Calculated properties

| Crystal | Symmetry | Case | experimental value | Theory | Remark | Result |
|---|---|---|---|---|---|---|
| NiAgCu2 | I-4m2 | (100) surface, 7.4 Å film | - | r²SCAN+rVV10 | doubtful: it includes the strain energy of another functional's geometry | E_surf 1.84 J m⁻² |
| thortveitite-type In2Ge2O7 | C2/m | - | - | DFT (PBE) | - | minimum nearest-neighbour distance 1.759 Å |
| AgAlCl4 | C2/m | sheet, 3 layers | - | HSE06@PBE | - | computed lowest direct band-gap energy E_dir 4.710 eV |
| BaAgBi(11-20) slab | P63/mmc | 7.4 Å film | - | SevenNet-l3i5+D3(BJ) (machine-learned potential) | - | E_surf 0.72 J m⁻² |
| Si4C(100) slab | I-4m2 | 7.0 Å film | - | DFT (PBEsol) | doubtful: the cells may differ in a second way, such as a distortion that only some of them made, so their differences needn't come from the stated change | E_surf 1.27 J m⁻² |
| Hf3SnO8 | P-43m | neutral O interstitial, 24-atom cell, from the pure elements | - | SevenNet-0+D3(BJ) (machine-learned potential) | - | E_form 1.52 eV |
| ordered ThSi0.5Ge0.5(010) slab | Pmc21 | 5.9 Å film | - | DFT (r2SCAN) | - | E_surf 1.45 J m⁻² |
| AlSc2N3 | I4/mmm | (001) surface, 13.1 Å film | - | r²SCAN+rVV10 | - | ionization potential 3.20 eV |
| MnFePdSi | F-43m | - | - | DFT (PBEsol) | - | unit cell dimension a 5.809 Å; density ρ 8.309 g/cm3; nearest-neighbor distance averaged over all atoms 2.516 Å; minimum nearest-neighbour distance 2.516 Å |
| MnFe2Co | P4mm | - | - | PET-OMat-S (machine-learned potential) | - | mean atomic volume 11.4 Å3/atom |
| CdHgZnTe3 | P1 | - | - | hybrid DFT (HSE06) | doubtful: it includes the strain energy of another functional's geometry | energy of mixing ΔE_mix (reference states: Cd2ZnTe3 and Hg2ZnTe3, both in space group Cc) 0.718 meV/atom |
| ordered ZnSe0.5Te0.5 | R3m | neutral vacancy on the Zn sublattice (VZn) (next to 1 Se and 3 Te), 28-atom cell | - | DFT (LDA) | doubtful | net magnetic moment of the simulation cell (spin only) 0.000 Bohr magnetons |
| demicheleite-(Br) (BiSBr) | - | I replacing S (IS), 1 in 8 | - | r²SCAN+rVV10 | doubtful: it includes the strain energy of another functional's geometry | ΔE_sub 1.27 eV |
| WMoGe2Si2 | Cm | neutral W antisite on the Mo site (WMo), 36-atom cell | - | DFT (PBE) | - | DOS within ~0.4 eV of EF 0.196 states/eV per atom |
| MgCu2ZnO4 | Pmmm | - | - | DFT (LDA) | - | DOS within ~0.4 eV of EF 0.333 states/eV per atom |
| InAlAsSb | P3m1 | Pb replacing In (PbIn), 1 in 9 | - | r²SCAN+rVV10 | doubtful | net magnetic moment of the simulation cell (spin only) 0.244 Bohr magnetons; highest spin magnetic moment among all atomic sites 0.019 Bohr magnetons |
| MnZnOTe | P3m1 | - | - | DFT (PBE) | - | mean atomic volume 20.7 Å3/atom |
| LaSb2 | Cmce | (110) surface, 9.0 Å film | - | DFT (PBE) | doubtful | DOS within ~0.2 eV of EF 0.400 states/eV per atom |
| ZnGeN2 | R3m | neutral vacancy on the Ge sublattice (VGe), under -0.8% of biaxial strain in the (0001) plane (on the ordered crystal's own axes), 28-atom cell | undoped ZnGeN2 (Pna21): band gap 3.2 eV (powder, diffuse reflectance at room temperature) | PBE0 | doubtful: the moment doesn't fit the electron count, so bands are partly filled on this k-mesh | computed max. energy gap near EF 1.378 eV; computed gap between the highest occupied and lowest unoccupied levels 0.000 eV; net magnetic moment of the simulation cell (spin only) 1.25 Bohr magnetons; highest spin magnetic moment among all atomic sites 0.930 Bohr magnetons |
| ferroelectric LiTaO3(11-20) slab | R3c | 7.7 Å film | - | HSE06@PBE | - | ionization potential 8.19 eV |
| BaNa2S2(11-20) slab | P-3m1 | 11.4 Å film | - | DFT (PBEsol) | - | ionization potential 4.37 eV |
| HfTaNb2N4 | P3m1 | O replacing N (ON) (next to 3 Hf and 3 Nb), 1 in 16 | - | DFT (PBEsol) | - | unit cell dimension a 2.982 Å; lattice parameter c 11.06 Å; average bond length at the dopant site (6 nearest neighbors) 2.240 Å; relative change in mean atomic volume 0.167 % |
| α-Ti | - | Hf on a lattice site (HfTi), 1 in 36 | - | DFT (LDA) | - | DOS within ~0.4 eV of EF 1.385 states/eV per atom |
| VZn3 | Pm-3m | Cr substituting for V, 1 in 8 | - | DFT (PBEsol) | - | DOS within ~0.4 eV of EF 0.488 states/eV per atom; spin polarization near the Fermi level 1.74 %; net magnetic moment of the simulation cell (spin only) 0.130 Bohr magnetons |